## Ba₂Pd(AsO₄)₂ (C2/m, no. 12)
HSE results
theoretical min. direct gap: 3.69 eV

## YB₅O₉ (P2₁/c, no. 14)
r²SCAN results
shear modulus: 59 GPa
Young's modulus of elasticity: 146 GPa

## Ca5Ga6O14 (Cmc21)
DD-r2SCANH with spin-orbit coupling results
theoretical bandgap: 6.5 eV

## Fe₇Ga (I4/mmm, no. 139)
r²SCAN results
volume per atom: 12 A^3/atom

## ThNi₂In₂ (C2/m, no. 12)
r²SCAN results
bulk modulus B_0: 105 GPa

## Ca2BN2Cl (Pnma)
diffusion Monte Carlo on cohesion (with LDA's fixed nodes) results
DMC cohesive energy: 5.20 eV atom⁻¹

## MgCd₃S₄ (P-43m, no. 215)
HSE results
theoretical min. direct gap: 2.70 eV

## Y2Ir2Si (C2/c)
r²SCAN results
calculated density: 9.94 g/cc
energy relative to competing phases: 23 meV per atom
cohesive energy per atom: 6.47 eV atom⁻¹
density of states at the Fermi level: 0.68 per eV per atom

## SiAsS(100) surface (C2/m, no. 12)
r2SCAN+rVV10 results
specific surface energy: 0.2 J/m2

## Mn₃Pt(10-10) surface (P6₃/mmc, no. 194)
r²SCAN results
work function Φ: 4.6 eV

## ZnNi₄O₅ (C2/m, no. 12)
r²SCAN results
calculated density: 6.89 g/cc
energy relative to competing phases: 29 meV per atom
cohesive energy per atom: 4.66 eV atom⁻¹

## Tm₄Si₂O₇S₃ (I4₁/amd, no. 141)
HSE results
remark: 4f levels left out
theoretical bandgap: 3.7 eV

## orthorhombic Ni₃(AsO₄)₂
r2SCAN+U results
remark: the magnetic order is undecided
maximum local magnetic moment: 1.71 μB
magnetisation μ_0M: 0.17 T
FM stabilisation energy against the most favourable competing order: -4 meV per magnetic atom

## β-Ga₂O₃ (C2/m, no. 12)
HSE results
theoretical min. direct gap: 4.20 eV
experiment: smallest direct gap = 4.9 eV (β, ARPES)

## CsCu₄S₃ (P4/mmm, no. 123)
r²SCAN results
shear modulus: 23 GPa
Young's modulus of elasticity: 61 GPa

## HoCd₄(001) surface (Imma, no. 74)
r²SCAN results
work function Φ: 4.1 eV

## Zr₅Co (Cmcm, no. 63), NSP calculation
r²SCAN results
calculated density: 6.82 g/cc
cohesive energy per atom: 5.55 eV atom⁻¹
density of states at the Fermi level: 0.924 per eV per atom

## wolframite-type MnWO₄(010) surface
r²SCAN results
specific surface energy: 0.5 J/m2

## anti-CdI2-type Ta₂C(01-12) surface
r²SCAN results
work function Φ: 3.7 eV

## Ba₃CrO₅ (I4/mcm, no. 140)
r²SCAN results
bulk modulus B_0: 78 GPa

## In₂GeTe₄ (I-4, no. 82)
r2SCAN+rVV10 results
volume per atom: 36 A^3/atom

## L12 ScAl₃
r²SCAN results
shear modulus: 80 GPa
Young's modulus of elasticity: 186 GPa
experiment: shear modulus = 68 GPa (L1_2, 298 K), Young's modulus = 166 GPa (L1_2, 298 K)

## BaSrFe₄O₈ (P-31m, no. 162), element: Fe
PBEsol+U+V (U and V by linear response) results
maximum local magnetic moment (PBEsol+U+V): 3.57 μB

## ZnZr₆N₃ (P2₁/m, no. 11)
r²SCAN results
net magnetic moment μ: 0.0 μB per atom

## Na₄VO₄(201) surface (P-1, no. 2)
r²SCAN results
specific surface energy: 0.5 J/m2

## Sr₃MgTa₂O₉(01-12) surface (P-3m1, no. 164)
r²SCAN results
specific surface energy: 1.2 J/m2

## Sc₂InN (P6₃/mmc, no. 194)
r²SCAN results
bulk modulus B_0: 109 GPa

## SrPaCl₆ (R-3, no. 148)
r2SCAN+rVV10 results
calculated density: 3.60 g/cc
energy relative to competing phases: 41 meV per atom
cohesive energy per atom: 4.58 eV atom⁻¹

## Ca₃CoMnO₆ (C2/c, no. 15), double counting: fixed, bands: pbesol, kelvin: 600
PBEsol+DMFT at 600 K with a fixed double counting, paramagnetic results
theoretical paramagnetic-phase band gap from dynamical mean-field theory: 1.73 eV
largest dynamically screened local magnetic moment along a single axis in the paramagnetic phase (DMFT): 2.86 μB
largest DMFT instantaneous local moment m_inst along the spin quantisation axis: 3.10 μB
experiment: Ca3CoMnO6 (R-3c): band gap = 1.73 eV (film, UV-visible absorption)

## L21 Co₂TaAl
r²SCAN results
bulk modulus B_0: 215 GPa

## Th₂PtP₂ (P6₃/mmc, no. 194)
the RPA on the volume (on r2SCAN's orbitals) results
RPA atomic volume: 21.84 A^3/atom

## MnZnGe (F-43m, no. 216), double counting: fixed, bands: pbesol, kelvin: 600
PBEsol+DMFT at 600 K with a fixed double counting results
percentage of magnetic-ion-derived states at the poorer edge of the DMFT gap E_g, reported as 0 if E_g is zero or set by a wide band: 0.00 %
mean persistent Mn moment (DMFT): 2.96 μB